First-principles data

## Al1 Pt1 Sn1 in #216
HSE06 results
density of states within about 0.2 eV of the Fermi level: 0.292 states/eV per atom
mean Fermi velocity: 11.34 10⁵ m/s
shear modulus (Hill average): 38.96 GPa
Young's modulus (Hill average): 106.5 GPa
elastic constant C11: 178.0 GPa
elastic constant C12: 110.4 GPa

## Au2 Cl1 H1 Rb4 in #10
MS2 results
remark: doubtful: it includes the strain energy of another functional's geometry
formation energy: -0.6 eV/atom

## B5 P3 Sb2 in #160, (0001) biaxial strain, ε = +1%
GGA-PBEsol results
energy relative to the unstrained cell: 2.907 meV/atom
mean in-plane stress, positive in tension: 3.275 GPa

## HP-bismuth oxide in #159, (10-10) biaxial strain, ε = +0.8%
r²SCAN results
lattice constant c: 6.136 Å
density: 9.520 g/cm³
mean distance to the nearest neighbour: 2.120 Å
shortest distance from Bi to its first shell of neighbours: 2.113 Å
longest distance from Bi to its first shell of neighbours: 2.433 Å
strain normal to the (10-10) plane: -0.307 %
experiment: unstrained Bi2O3 (α (bismite), P21/c): density = 9.371 g/cm³ (298 K, X-ray density)

## Cs1 P1 S1 Se2 in #71, +1.6% strain along the [100] axis, no transverse cell relaxation
MS1 results
energy relative to the unstrained cell: 0.381 meV/atom
uniaxial stress, positive in tension: 0.271 GPa

## Li1 Ta2 in #11, external pressure of 10 GPa
r²SCAN results
lattice constant a: 2.642 Å
lattice constant b: 4.649 Å
lattice constant c: 7.814 Å
density: 12.77 g/cm³
mean distance to the nearest neighbour: 2.642 Å
shortest distance from Li to its first shell of neighbours: 2.642 Å

## Pt3Au2 in P-3m1
PET-OMAD-S (machine-learned potential) results
bulk modulus: 226 GPa

## ZnO in F-43m
GGA-PBEsol results
calculated band gap: 0.6 eV
experiment: band gap = 3.27 eV (zinc blende)

## Ag2 Al5 Cu2 In3 in #42
r²SCAN results
density of states within about 0.4 eV of the Fermi level: 0.286 states/eV per atom
highest zone-centre vibration of the computed cell: 277.1 cm⁻¹
energy of mixing from AgCuIn4 and AgCuAl4 in the P4/mmm structure: 57.50 meV/atom

## Al3 Ga1 Gd1 in #107
GGA-PBEsol results
formation energy: -0.4 eV/atom

## Ni2 Si2 Zr1 in #69
r²SCAN results
volume: 14 Å³/atom
experiment: Ni2 Si2 Zr1 (I4/mmm): volume = 13.61 Å³/atom (diffraction)

## Ag1 Ni3 in #25
r²SCAN results
density of states within about 0.4 eV of the Fermi level: 1.065 states/eV per atom
spin polarisation near the Fermi level: -71.44 %
largest spin moment on one atom: 0.797 μB

## ScZrTi2P2 in I4mm
r²SCAN results
remark: without LO-TO splitting
highest zone-center phonon frequency: 364 cm-1

## HfTa3C2N2 in P3m1
r2SCAN-L results
remark: doubtful: it includes the strain energy of another functional's geometry
formation energy: -0.8 eV/atom

## Ag1 Cu1 Sn1 Zr1 in #216
MACE-MPA-0 (machine-learned potential) results
volume: 19 Å³/atom

## Mo1 Pd6 Zn1 in #123
GGA-PBEsol results
remark: without LO-TO splitting
highest zone-center phonon frequency: 230 cm-1